Simulation summary

According to DFT-PBEsol, Pb5SSe3Te (I4mm, #107) has a formation enthalpy of -0.48 eV per atom. According to DFT (r2SCAN), ZrAuCuIn (F-43m, #216) (at the lattice parameters of ZrIrCuIn) has an electrical resistivity at 300 K of 24.8 μΩ-cm. At the hybrid DFT (HSE06) level, Y2Fe2BC (Imma) shows a DOS near E_F (about ±0.4 eV) of 0.413 states/eV per atom and a mixing energy relative to YFeB and YFeC in the P4/nmm structure of 93.40 meV atom⁻¹. According to PBEsol+D3(BJ), wurtzite AlN (P63mc) (+0.5% uniaxial strain along [0001]) has a strain energy per atom of 0.184 meV atom⁻¹ and a uniaxial stress σ (positive in tension) of 1.560 GPa. At the hybrid DFT (HSE06) level, HfZrMoRh (P4mm, #99) shows a DOS near E_F (about ±0.2 eV) of 0.618 states/eV per atom and a mean Fermi speed of 4.293 10⁵ m/s. At the DFT-PBEsol level, ScRhPt2 (P4/mmm) shows a mean ρ_0 × λ over crystal directions of 7.764 10⁻¹⁶ Ω m², a resistivity–mean free path product in the basal plane of 7.887 10⁻¹⁶ Ω m², a (ρλ)_c of 7.529 10⁻¹⁶ Ω m², a Voigt-Reuss-Hill Poisson ratio ν_VRH of 0.277, an isotropic aggregate V_P of 5.070 km s⁻¹ and a transverse acoustic velocity v_T in polycrystalline form of 2.817 km s⁻¹. According to r²SCAN+SOC, ZrCoNiSi2 (I-4m2) (+2% uniaxial strain along [001]) has a DOS near E_F (about ±0.2 eV) of 0.415 states/eV per atom, a maximum local spin moment of 0.938 μ_B and a maximum absolute local orbital moment of 0.037 μ_B. At the hybrid DFT (HSE06) level, TaRhPtCu (F-43m, #216) shows a computed band-gap energy of 0.00 eV. At the MACE-MPA-0 (machine-learned potential) level, Ba2Au4ZnGaIn2 (C222, #21) (ε_biax = -1% in the (001) plane) shows a lowest optical-branch frequency at the BZ center (negative for an imaginary mode) of 26.31 1/cm. At the r²SCAN+D3(BJ) level, CuBO2 (C2/c, #15) shows a formation enthalpy of -1.62 eV per atom. At the DFT (LDA) level, Mg4Sc4CoNi (Cmmm) shows a net spin moment of 0.03 Bohr magnetons per atom. At the GW (G₀W₀@LDA) level, Na4SeS (P4/mmm, #123) (superlattice, 1/1 stacking) shows a computed band-gap energy of 3.43 eV. According to DFT (r2SCAN), Ti3C2Ge MAX phase (ε_biax = -0.8% in the (0001) plane) has a strain perpendicular to the (0001) plane of 0.434 %. According to PET-OMat-S (machine-learned potential), SrPdCu4 (P-6m2, #187) has an elastic constant C44 of 40.78 GPa, a Voigt-Reuss-Hill Poisson ratio ν_VRH of 0.318, an isotropic aggregate V_P of 4.257 km s⁻¹, a transverse acoustic velocity v_T in polycrystalline form of 2.199 km s⁻¹ and a Debye temperature from elastic wave velocities of 287.0 K. According to rev-vdW-DF2, IrPb (P63/mmc, #194) has a DOS near E_F (about ±0.4 eV) of 0.849 states/eV per atom. According to HSE06+D3, LaHBr2 (R3m) has a computed minimum vertical band gap of 5.009 eV. According to r²SCAN+D3(BJ)+SOC, RbZnScBr6 (P312) has a formation enthalpy of -1.82 eV per atom. At the PBEsol+D3(BJ) level, GaAl2BSb4 (R3m, #160) shows a cell volume per atom of 25.5 A^3/atom. According to r²SCAN+D4, Mg2Zn3Se5 (I-4m2) has a directionally averaged hole effective mass (harmonic mean) of 0.398 m₀. According to LAK, famatinite-type Cu3SbSe4 (remark: doubtful: it includes the strain energy of another functional's geometry) has a formation enthalpy of -0.27 eV per atom. Experimentally, it has a formation enthalpy of -178.6 kJ/mol (powder, 298 K, EMF). According to hybrid DFT (HSE06), Sr4Au4Bi3Sb (P-43m, #215) (remark: doubtful) has a DOS near E_F (about ±0.4 eV) of 0.065 states/eV per atom. According to DFT-PBEsol, Ca6Ge2O (Fm-3m, #225) has a formation enthalpy of -1.05 eV per atom. At the r²SCAN+D3(BJ)-ATM level, Sc2O2IBr (C2/m, #12) shows a formation enthalpy of -3.04 eV per atom. According to AM05, MgZn2S3 (P31m, #157) has a computed minimum vertical band gap of 2.445 eV. According to DFT (r2SCAN), ZnIn3PTe2Se2 (P1, #1) has a CBM effective mass of 0.12 m₀. At the DFT (r2SCAN) level, dipotassium monoxide (P42/mnm, #136) shows a computed minimum vertical band gap of 0.974 eV. According to DFT (r2SCAN), KInCl4 (I41/a, #88) has a crystal density of 2.713 g/cc, a mean nearest-neighbour (NN) spacing of 2.525 angstrom, a lattice constant a of 6.900 angstrom, a unit-cell edge length c of 15.21 angstrom and an average nearest-neighbor distance around In (CN = 4) of 2.388 angstrom. According to DFT (r2SCAN), Hf2RuNi (P4/mmm) has a cell volume per atom of 16.4 A^3/atom. According to hybrid DFT (HSE06), Al4PAsSb2 (R3m, #160) (+3.6% [1-100]/[11-20] shear strain) (remark: without LO-TO splitting) has an ω_max(Γ) of 428 1/cm. At the DFT (r2SCAN) level, Rb3KTe2 (P-4m2, #115) shows a CBM effective mass of 0.32 m₀. At the rMS-RPBEl level, RuPt4 (R-3m) shows a DOS near E_F (about ±0.2 eV) of 1.336 states/eV per atom. According to MACE-MPA-0 (machine-learned potential), Hf2CAl (R3m, #160) (remark: without LO-TO splitting) has an ω_max(Γ) of 456 1/cm.